First-principles data

Task: estimate the MACE-MPA-0 (machine-learned potential) result for holmium digallide (HoGa2) [Fd-3m, No. 227].
Answer: longitudinal speed of sound in a polycrystal 3.745 km/s, transverse speed of sound in a polycrystal 2.186 km/s and elastic Debye temperature 268.1 K

Q: What does PET-OMat-S (machine-learned potential) give for AlC2GeTi4 [P-6m2, No. 187]?
A: The bulk modulus is 143 GPa.

Q: What does r2SCAN meta-GGA give for stannite copper cadmium tin selenide [I-42m, No. 121] (-2% [100] uniaxial strain)?
A: The energy relative to the unstrained cell is 1.081 meV/atom and the uniaxial stress, positive in tension is -0.685 GPa.

Task: estimate the SevenNet-l3i5 (machine-learned potential) result for MnZn [P4/mmm, No. 123].
Answer: volume 13.6 Å³ per atom
When MnZn (Pm-3m) is measured, the volume is 14.47 Å³/atom (diffraction).